{"formula": "Mg2Nb2Ti", "sg": "I4/mmm", "xc": "DFT (r2SCAN)", "atomic volume [A^3/atom]": 18.9}
{"formula": "Nb2PbC", "sg": "P63/mmc", "xc": "DFT (r2SCAN)", "atomic volume [A^3/atom]": 16.6}
{"formula": "Sn2Cd3Se2Te3", "sg": "R3m", "xc": "DFT (r2SCAN)", "enthalpy of formation [eV per atom]": -0.42}
{"formula": "YZrF6", "sg": "Fm-3m", "case": "+1% [110] uniaxial strain", "xc": "hybrid DFT (HSE06)", "remark": "without LO-TO splitting", "highest optical phonon frequency at Γ [1/cm]": 558}
{"formula": "ScLa2Y", "sg": "I-4m2", "xc": "DFT (PBEsol)", "bulk modulus [GPa]": 35}
{"formula": "Ta5Co", "sg": "P2/m", "xc": "DFT (r2SCAN)", "magnetic moment per atom [μB/atom]": 0.15}
{"formula": "NbPt", "sg": "Pmma", "xc": "optB86b-vdW", "lowest zone-centre optic mode frequency (negative when imaginary) [1/cm]": 87.65}
{"formula": "ordered AuTe0.5S0.5", "sg": "Cmc21", "xc": "hybrid DFT (HSE06)", "remark": "doubtful: it includes the strain energy of another functional's geometry", "enthalpy of formation [eV per atom]": 0.11}
{"formula": "Mg5CdZn2O8", "sg": "P4/mmm", "case": "P = 10 GPa", "xc": "DFT (PBEsol)", "atomic volume [A^3/atom]": 9.5}
{"formula": "Ti2ZrC", "sg": "P63/mmc", "xc": "PET-OMAD-S (machine-learned potential)", "lowest zone-centre optic mode frequency (negative when imaginary) [1/cm]": 42.51}
{"formula": "AgCu5", "sg": "P4/mmm", "case": "-0.75% [110] uniaxial strain", "xc": "DFT (r2SCAN)", "D_calc [g/cm3]": 9.474, "mean nearest-neighbour (NN) spacing [Å]": 2.520, "maximum first-shell Cu–neighbour separation r_max [Å]": 2.742}
{"formula": "La2Sc2InN5", "sg": "R3m", "xc": "r2SCAN+D3(BJ)", "computed direct band gap [eV]": 0.904}
{"formula": "Ba3MoO6", "sg": "C2/m", "case": "(001) plane strained biaxially by +0.75%", "xc": "DFT (r2SCAN)", "atomic volume [A^3/atom]": 17.0}
{"formula": "beta-cristobalite SiO2", "sg": "I-42d", "case": "+2.4% [110]/[001] shear strain", "xc": "r2SCANh", "computed direct band gap [eV]": 7.409, "observed": "unstrained SiO2 (P42/mnm): optical gap 8.75 eV (single crystal, 290 K, optical absorption threshold)"}
{"formula": "PdInNiSn2", "sg": "P3m1", "xc": "DFT (PBEsol)", "atomic volume [A^3/atom]": 19.2}
{"formula": "RbGaH", "sg": "R-3m", "case": "in the unit cell of KGaH", "xc": "hybrid DFT (HSE06)", "electronic density of states near the Fermi level (within about 0.2 eV) [states/eV per atom]": 0.035}
{"formula": "YAgSe2", "sg": "C2/m", "xc": "hybrid DFT (HSE06)", "average distance between Se and its 5 nearest neighbours [Å]": 2.808}
{"formula": "CaSnO3", "sg": "R-3", "xc": "PBEsol+D3", "atomic volume [A^3/atom]": 13.4, "observed": "volume 13.29 Å³/atom (diffraction)"}
{"formula": "HgZn3Te2S2", "sg": "Cm", "xc": "rMS-RPBEl", "atomic volume [A^3/atom]": 25.9}
{"formula": "SrLaZn2Si2", "sg": "P-3m1", "xc": "DFT (r2SCAN)", "Drude ħω_p (rms average over x, y and z) [eV]": 2.377, "free-carrier plasma energy in the ab plane [eV]": 2.857, "intraband plasma frequency ωp (E ∥ c) [eV]": 0.793, "orientation-averaged ρλ product [10⁻¹⁶ Ω m²]": 31.30, "ab-plane ρ × λ [10⁻¹⁶ Ω m²]": 21.89, "ρλ along the c-axis [10⁻¹⁶ Ω m²]": 223.7}
{"formula": "HfSnPt2Se8", "sg": "P2/m", "case": "uniaxial strain ∥ [100]: +2.4%, transverse dimensions constant", "xc": "N12-SX", "computed bandgap energy [eV]": 0.93}
{"formula": "SnGe2O6", "sg": "P-31m", "xc": "WC", "me* [m0]": 0.19}
{"formula": "Pt4NbW3", "sg": "I4/mmm", "xc": "PET-MAD-S 1.6 (machine-learned potential)", "Hill shear modulus [GPa]": 133.1, "Hill-averaged Young's modulus [GPa]": 342.3, "elastic stiffness c11 [GPa]": 542.9, "elastic stiffness c12 [GPa]": 86.57, "elastic stiffness c13 [GPa]": 168.6, "elastic stiffness c33 [GPa]": 463.6}
{"formula": "Rb3KPo2", "sg": "P-4m2", "xc": "PBEsol+SOC", "remark": "doubtful", "harmonic average of the effective mass of holes over crystal directions [m0]": 1.789}